Computed values

CdZnF4 (space group Cmmm) by HSE06@PBE -> theoretical band-gap energy 5.31 eV
orthorhombic AlAs₃Ga₂ (space group Imm2) by PBEsol -> theoretical band-gap energy 0.88 eV
In3GaPAs3 (space group Pmm2) by LDA -> theoretical band-gap energy 0.00 eV
orthorhombic Br₂F₂Sn (space group Cmmm), at the lattice parameters of TiF₂Br₂ by HSE06 -> theoretical band-gap energy 2.41 eV
rhombohedral MgO₃Sn (space group R3m), (0001) biaxial strain, ε = -1% by rev-vdW-DF2 -> theoretical band-gap energy 0.00 eV; vs expt.: MgO3Sn (phase not stated): optical gap = 3.38 eV (film, direct allowed, spray-deposited from 1:1 Mg:Sn solution, annealed at 500 C, Tauc plot)
tetragonal AlIn₂N₄Y (space group I-42m) by PBE -> theoretical band-gap energy 1.10 eV
cubic Ba₂HfO₆Zr (space group Fm-3m) by mBJ -> theoretical band-gap energy 4.49 eV
Nb2AsP (space group Imm2) by r2SCAN -> theoretical band-gap energy 0.00 eV
Sc3BiO6 (space group R32), R3 order with 38% unlike pairs by PBEsol -> theoretical band-gap energy 3.14 eV
monoclinic AsGaInP (space group Cm), +1.5% strain along [010], no Poisson relaxation by PBEsol -> theoretical band-gap energy 0.32 eV
tetragonal GaO₆SbSr₂ (space group P4/mbm) by mBJ -> theoretical band-gap energy 2.20 eV; vs expt.: GaO6SbSr2 (I4/m): band gap = 3.52 eV (powder, 295 K, diffuse reflectance)
tetragonal Ge₂O₆TiZr (space group I4mm) by PBE0 -> theoretical band-gap energy 3.15 eV